First-principles data

| Formula | Symmetry | Case | lab value | Functional | Volume [Å³ per atom] |
|---|---|---|---|---|---|
| hexagonal NbRu3 | P63/mmc | - | - | r²SCAN | 14.5 |
| rhombohedral MgHgZn2S4 | R3m | (0001) in-plane biaxial strain of +2.4% | - | LDA | 21.6 |
| Cs3Br2Cl | Cmcm | - | - | r²SCAN | 46.7 |
| tetragonal NaMgAsO4 | I-4 | 20 GPa | - | r²SCAN+D3(BJ)-ATM | 11.1 |
| Nb3In | Pm-3n | - | volume 18.64 Å³/atom (diffraction) | HSE | 18.5 |
| Sc2HgIn | Fm-3m | - | - | HISS | 21.9 |
| orthorhombic Ag2In | Cmcm | (001) in-plane biaxial strain of -1.5% | - | r²SCAN | 18.7 |
| copper | - | - | volume 11.50 Å³/atom (diffraction) | r²SCAN | 11.5 |